crystal; symmetry; case; functional; result; expt.
w-BN; -; -; DFT (LDA); "lowest optical phonon at the zone centre (negative if imaginary) 475.4 cm⁻¹; mean electronic relative permittivity 4.576; long-wavelength refractive index (mean over directions) 2.139; birefringence (extraordinary less ordinary index) 0.036"; "BN (hexagonal layered (hBN), P63/mmc): size of the birefringence 0.9 (single crystal, at 250 nm, optically negative, imaging spectroscopic ellipsometry); BN (phase not stated): electronic permittivity 4.5, refractive index 2.1"
NiRh4; I4/m; -; DFT-HSE06; lowest optical phonon at the zone centre (negative if imaginary) 130.2 cm⁻¹; -
TaGe2; I4/mmm; -; DFT (LDA); lowest optical phonon at the zone centre (negative if imaginary) 168.2 cm⁻¹; -
Pd2BaGe; R-3m; -; SevenNet-l3i5 (machine-learned potential); lowest optical phonon at the zone centre (negative if imaginary) 51.30 cm⁻¹; -
SiSSe; Ima2; external pressure of 8 GPa; rVV10; lowest optical phonon at the zone centre (negative if imaginary) 113.4 cm⁻¹; -
Ga3InAs2Sb2; R3m; -1.5% equibiaxial strain in (11-20); DFT-r2SCAN; lowest optical phonon at the zone centre (negative if imaginary) 30.68 cm⁻¹; -
zincite (ZnO); -; -3% equibiaxial strain in (10-10); DFT-PBEsol; lowest optical phonon at the zone centre (negative if imaginary) 82.49 cm⁻¹; -
TlTa2; I4/mmm; -; DFT-PBEsol; lowest optical phonon at the zone centre (negative if imaginary) 113.3 cm⁻¹; -
RhLi2O2F; P-3m1; -; PET-OMat-S (machine-learned potential); lowest optical phonon at the zone centre (negative if imaginary) 107.1 cm⁻¹; -
Mg2SO; Cmmm; applied [010]–[100] shear of +3.6%; r²SCAN+D3(BJ)-ATM; "lowest optical phonon at the zone centre (negative if imaginary) 60.40 cm⁻¹; mean electronic relative permittivity 3.428; long-wavelength refractive index (mean over directions) 1.851"; -
Sr3NF3; P21/m; on the lattice of Ba3NF3; DFT-r2SCAN; lowest optical phonon at the zone centre (negative if imaginary) -47.19 cm⁻¹; -
Al2CuNaSe4; I-4; -; PET-MAD-S 1.6+D3(BJ) (machine-learned potential); lowest optical phonon at the zone centre (negative if imaginary) 57.54 cm⁻¹; -
CuAl2-type NiTa2; -; -; SevenNet-l3i5 (machine-learned potential); lowest optical phonon at the zone centre (negative if imaginary) 84.29 cm⁻¹; -
Hf2CuRh; P4/mmm; -; DFT-PBEsol; lowest optical phonon at the zone centre (negative if imaginary) 81.12 cm⁻¹; -
P2Se; P21/m; -1.5% equibiaxial strain in (001); rVV10; lowest optical phonon at the zone centre (negative if imaginary) 63.70 cm⁻¹; -
PtCl3I; C2/m; -2.4% equibiaxial strain in (001); PET-MAD-S 1.6+D3(BJ) (machine-learned potential); lowest optical phonon at the zone centre (negative if imaginary) 53.10 cm⁻¹; -
Cd5S3Te2; I-4m2; ε_[001] = -0.75%, uniaxial; Stillinger-Weber (force field); lowest optical phonon at the zone centre (negative if imaginary) 51.40 cm⁻¹; -
Cu4Mg4As3P; I4mm; -; DFT-r2SCAN; lowest optical phonon at the zone centre (negative if imaginary) 82.15 cm⁻¹; -
Al2In3P2Sb3; R3m; ε_[1-100] = -1.5%, uniaxial; PET-OMat-S (machine-learned potential); lowest optical phonon at the zone centre (negative if imaginary) 24.20 cm⁻¹; -
Ag2Au2Ca; I4/mmm; -; PET-OMat-S (machine-learned potential); lowest optical phonon at the zone centre (negative if imaginary) 58.94 cm⁻¹; -
A15 PtV3; -; (001) in-plane biaxial strain of +2.4%, no out-of-plane cell relaxation; MEAM (force field); lowest optical phonon at the zone centre (negative if imaginary) 95.60 cm⁻¹; -
Ga2CaSe2Te2; Cccm; -; HISS; lowest optical phonon at the zone centre (negative if imaginary) 36.28 cm⁻¹; -
AlGa2InAs4; Pmm2; -; PET-OMAD-S (machine-learned potential); lowest optical phonon at the zone centre (negative if imaginary) 49.33 cm⁻¹; -
InTl2Sc3Se6; C2/m; -; DFT-PBEsol; lowest optical phonon at the zone centre (negative if imaginary) 29.81 cm⁻¹; -
cubic ZrBaO3; Pm-3m; ε_[001] = -1%, uniaxial; DFT-r2SCAN; "lowest optical phonon at the zone centre (negative if imaginary) 103.3 cm⁻¹; mean electronic relative permittivity 4.484; long-wavelength refractive index (mean over directions) 2.118; birefringence (extraordinary less ordinary index) 0.004"; unstrained ZrBaO3 (Pm-3m): electronic permittivity 4
YBa2O3F; P4/nmm; -; DFT-PBEsol; "lowest optical phonon at the zone centre (negative if imaginary) -40.28 cm⁻¹; mean electronic relative permittivity 3.777; long-wavelength refractive index (mean over directions) 1.944; birefringence (extraordinary less ordinary index) -0.027"; -
GeBi4STe6; P-3m1; -; r²SCAN+rVV10; lowest optical phonon at the zone centre (negative if imaginary) 13.50 cm⁻¹; -
B19 PtV; Pmma; ε_[010] = +1.6%, uniaxial; MACE-MPA-0 (machine-learned potential); lowest optical phonon at the zone centre (negative if imaginary) 75.39 cm⁻¹; -
BaMgAl3; I-4m2; +2% uniaxial strain along [100], other dimensions held; DFT-PBEsol; lowest optical phonon at the zone centre (negative if imaginary) 103.6 cm⁻¹; -
Au2Pt3; P-3m1; (11-20) in-plane biaxial strain of +3%, no out-of-plane cell relaxation; EAM (force field); lowest optical phonon at the zone centre (negative if imaginary) 32.61 cm⁻¹; -
Ca2ZrTiO6; C2/m; -; DFT-PBEsol; "lowest optical phonon at the zone centre (negative if imaginary) 59.25 cm⁻¹; mean electronic relative permittivity 5.359; long-wavelength refractive index (mean over directions) 2.315"; -
In2CdSiN4; I-42m; external pressure of 15 GPa; DFT-PBEsol; lowest optical phonon at the zone centre (negative if imaginary) 112.6 cm⁻¹; -